GeSi2O6 in C2 (+0.75% uniaxial strain along [001]) was studied in rigid-ion Morse (force field), where its cell volume per atom equals 13.8 Å³ per atom. Within DFT-PBE, BiCdBaF in P4/nmm, no. 129 (-2% uniaxial strain along [001]) is found to have a cell volume per atom of 27.4 Å³ per atom. Within GFN1-xTB (tight binding), Si₃Ge₂Sn in P3m1, no. 156 is found to have a cell volume per atom of 24.2 Å³ per atom. NiCo₃Fe₂ in Cm, no. 8 was studied in EAM (force field), where its cell volume per atom equals 11.3 Å³ per atom. Measurements on unstrained ZrSiO4 (I41/amd) find a volume of 10.90 Å³/atom (diffraction). Within DFT (LDA), ZrSiO4 in F-43m (-1.5% biaxial strain in the (110) plane) is found to have a cell volume per atom of 22.6 Å³ per atom. Al₃CuNi in P3m1, no. 156 was studied in PET-OMat-S (machine-learned potential), where its cell volume per atom equals 14.2 Å³ per atom. Within WC, NbTaCs₂O₆ in Pmm2, no. 25 (-2.4% biaxial strain in the (001) plane) is found to have a cell volume per atom of 17.3 Å³ per atom. SiNb₂N₃ in P3̄m1, no. 164 (-1.2% biaxial strain in the (0001) plane) was studied in SevenNet-l3i5 (machine-learned potential), where its cell volume per atom equals 9.6 Å³ per atom. Within PBE+D3(BJ), TiReSe4 in P-6m2 is found to have a cell volume per atom of 20.2 Å³ per atom. Within MACE-MPA-0 (machine-learned potential), AuNiO2 in P63/mmc (+3% uniaxial strain along [1-100]) is found to have a cell volume per atom of 12.0 Å³ per atom. When NiCrO4 (Cmcm) is measured, the volume is 11.51 Å³/atom (diffraction). NiCrO4 in Cmcm was studied in MACE-MPA-0 (machine-learned potential), where its cell volume per atom equals 12.3 Å³ per atom. As measured, ZnY (Pm-3m) has a volume of 22.90 Å³/atom (diffraction). Within DFT-PBE, B2 ZnY is found to have a cell volume per atom of 22.9 Å³ per atom. Measurements on Sb (Pm-3m) find a volume of 31.55 Å³/atom (diffraction). Within MACE-MPA-0 (machine-learned potential), Sb in Pm-3m is found to have a cell volume per atom of 30.0 Å³ per atom. Experiment gives unstrained SiO2 (P6222) a volume of 13.23 Å³/atom (diffraction). Within PET-OMAD-S (machine-learned potential), SiO2 in P6222 (+2% uniaxial strain along [11-20]) is found to have a cell volume per atom of 13.9 Å³ per atom. Au₃In₂Sb₅ in R3m, no. 160 was studied in PET-OMat-S (machine-learned potential), where its cell volume per atom equals 32.3 Å³ per atom. Al₂InLuAs₄ in P4/mmm, no. 123 was studied in DFT (r2SCAN), where its cell volume per atom equals 20.9 Å³ per atom. Within DFT (LDA), Ga2PAs in P3m1 is found to have a cell volume per atom of 21.2 Å³ per atom. In experiments on unstrained PtS (P42/mmc), the volume is 18.36 Å³/atom (diffraction). Within MACE-MPA-0 (machine-learned potential), platinous sulfide (PtS) in P4₂/mmc, no. 131 (+1.5% biaxial strain in the (100) plane) is found to have a cell volume per atom of 19.3 Å³ per atom. Within PBE+U, Eu6Zn23Sb in Fm-3m is found to have a cell volume per atom of 20.1 Å³ per atom. In experiments on ZnO (P63mc), the volume is 11.90 Å³/atom (293 K, diffraction). Within DFT-PBE, zinc-blende ZnO is found to have a cell volume per atom of 12.4 Å³ per atom. GaIn₂NAs₂ in Imm2, no. 44 (+0.8% biaxial strain in the (010) plane) was studied in DFT-PBE, where its cell volume per atom equals 22.7 Å³ per atom. Within SevenNet-l3i5+D3(BJ) (machine-learned potential), SiGeO4 in P1 (P1 order with 50% unlike pairs) is found to have a cell volume per atom of 15.5 Å³ per atom. In2AlAsSb2 in Imm2 was studied in DFT (r2SCAN), where its cell volume per atom equals 30.7 Å³ per atom. Within PET-OMat-S (machine-learned potential), NbTaLi₂O₆ in R3̄, no. 148 is found to have a cell volume per atom of 11.0 Å³ per atom. Fe₁₁TiErC in Imm2, no. 44 was studied in DFT-PBE, where its cell volume per atom equals 12.4 Å³ per atom. Within DFT-PBEsol, PtCoFe₂B₄ in Pm, no. 6 is found to have a cell volume per atom of 8.4 Å³ per atom. Within DFT-PBEsol, Mn₄TiCaSi₄ in C2/m, no. 12 is found to have a cell volume per atom of 14.2 Å³ per atom. Within GFN1-xTB (tight binding), Al₂Ga₃As₄Sb in R3m, no. 160 (+2.4% biaxial strain in the (0001) plane) is found to have a cell volume per atom of 24.7 Å³ per atom. In experiments on GaP (F-43m), the volume is 20.24 Å³/atom (diffraction). wurtzite GaP in P63mc was studied in GFN1-xTB (tight binding), where its cell volume per atom equals 22.5 Å³ per atom. Measurements on LiGaS2 (Pna21) find a volume of 20.01 Å³/atom (diffraction). Within SCAN, LiGaS2 in R-3m is found to have a cell volume per atom of 16.4 Å³ per atom. Within DFT-PBE, HfSiC₂ in P4̄m2, no. 115 is found to have a cell volume per atom of 13.3 Å³ per atom. Experimentally, AsS (P21/c) has a volume of 24.96 Å³/atom (293 K, diffraction). realgar (arsenic(II) sulfide) was studied in PET-OMAD-S+D3(BJ) (machine-learned potential), where its cell volume per atom equals 21.0 Å³ per atom.